We ran r2SCAN on SrPdSb (Pnma) and found that its magnetic moment is 0.00 μB per atom.
When the (100) facet of cryolite-type trisodium hexahydroaluminate is calculated with r2SCAN, the surface energy is 0.46 J/m².
We ran r2SCAN+rVV10 on the (100) facet of Ag2SnSeS2 (Cmc2_1, orthorhombic) and found that its ionization energy is 5.63 eV.
We ran r2SCAN+rVV10 on Sr2Cu(HSeO3)2(SeO3)2 (P-1, triclinic) and found that its formation energy is -1.49 eV per atom.
We ran r2SCAN on AgZn2GaS4 (I-42m, tetragonal) and found that its mass that the first step gives off as S is 3.7 %.
When MgV2O5 (Cmcm) (bands: r2scan, kelvin: 600) is calculated with r2SCAN+DMFT on the frontier bands at 600 K, the instantaneous local moment along one axis by DMFT on the frontier bands is 1 μB.
When the (310) facet of nickelskutterudite (NiAs3) (Im-3, cubic) (spin polarisation off) is calculated with r2SCAN, the surface energy is 0.69 J/m².
When Fe21Al2B6 (Fm-3m, cubic) is calculated with PBEsol+DMFT at 600 K with a fixed double counting, paramagnetic, the paramagnet's gap by DMFT is 0.0 eV, the largest instantaneous local moment along one axis by DMFT is 2.56 μB and the paramagnet's largest lasting local moment along one axis by DMFT is 2.20 μB.
We ran r2SCAN on CoO2 (I4/m) and found that its magnetic moment is 0.00 μB per atom.
When ZnTi4N3 (P63/mmc) is calculated with r2SCAN, the density is 5.53 g/cm³, the energy above competing phases is 26 meV/atom, the cohesive energy is 5.87 eV/atom and the states at Fermi level is 0.53 per eV per atom.
When AgMg2InTe4 (I-42m, tetragonal) is calculated with r2SCAN, the density is 4.78 g/cm³, the energy above competing phases is 8 meV/atom and the cohesive energy is 2.93 eV/atom.
When Zr4Ir (I4/m, tetragonal) is calculated with r2SCAN, the shear modulus is 47 GPa and the Young's modulus is 123 GPa.
When Mn2AlCr3S8 (R-3m, rhombohedral) is calculated with G₀W₀@HSE06, the least direct gap within one spin by G0W0 from HSE06 is 3.07 eV, the splitting of the conduction edge between the spins by G0W0 from HSE06 is 0.00 eV, the band gap by G0W0 from HSE06 is 2.88 eV and the splitting of the valence edge between the spins by G0W0 from HSE06 is 0.00 eV.
In experiments on NaMgF3 (Pnma), the volume is 11.28 Å³/atom (diffraction). When NaMgF3 (Cmcm) is calculated with r2SCAN, the volume is 10.9 Å³ per atom.
When Sc3AsTe3 (P2_1/m, monoclinic) is calculated with r2SCAN+rVV10, the formation energy is -1.44 eV per atom.
When hafnium titanate (P2/c, monoclinic) is calculated with r2SCAN, the magnetic moment is 0.00 μB per atom.